InAlO<sub>3</sub> (C2/m) by HSE06 => theoretical electronic band gap 4.06 eV
h-tungsten trioxide (P6/mmm), (11-20) face, 12.4 Å thick film by PBE => theoretical electronic band gap 0.72 eV [experiment: WO3 (hexagonal, P6/mmm): band gap 2.74 eV (nanostructure, UV-vis diffuse reflectance)]
ordered In<sub>0.5</sub>Ga<sub>0.5</sub>S (R3m) by HSE06@PBE => theoretical electronic band gap 1.64 eV
NaAlSi (P4/nmm), (100) face, 8.2 Å thick film by r2SCAN => theoretical electronic band gap 0.20 eV [experiment: bulk NaAlSi (P4/nmm): band gap 0 eV (a metal, no gap)]
CsRbSnIBr<sub>5</sub> (Imm2) by HSE06 => theoretical electronic band gap 1.79 eV
zincblende zinc oxide by HSE06@PBE => theoretical electronic band gap 2.44 eV [experiment: band gap 3.27 eV (zinc blende)]
Al<sub>4</sub>PAsSb<sub>2</sub> (Cm), (010) face, 8.3 Å thick film by HSE06 => theoretical electronic band gap 1.59 eV
cubic perovskite strontium titanate by r2SCAN => theoretical electronic band gap 2.26 eV [experiment: band gap 3.2 eV (298 K)]
TaGeSi (C2) by PBE => theoretical electronic band gap 0.00 eV [experiment: TaGeSi (phase not stated): band gap 0 eV (metallic, no gap)]
GeBiSbSe<sub>4</sub> (R3m) by HSEsol => theoretical electronic band gap 0.33 eV
InGaAlAs<sub>3</sub> (Imm2), (010) face, 6.2 Å thick film by PBEsol => theoretical electronic band gap 0.16 eV
MoSTe (Cm), 2D sheet, 1L by PBE0@PBE => theoretical electronic band gap 2.34 eV
β-germanium nitride (P6<sub>3</sub>/m) by HSE06@PBE => theoretical electronic band gap 3.60 eV
silicon nitride, film with its surfaces parallel to the (0001) planes, thickness ≈ 7 Å, As substituted for the outermost N by HSE06@PBE => theoretical electronic band gap 2.01 eV
NiB (Cmcm), (001) surface, 8.9 Å film by PBEsol => theoretical electronic band gap 0.00 eV [experiment: bulk NiB (Cmcm): band gap 0 eV (metallic, no gap)]
strontium telluride, film with its surfaces parallel to the (001) planes, thickness ≈ 13 Å, Ca substituted for the outermost Sr by r2SCAN => theoretical electronic band gap 2.27 eV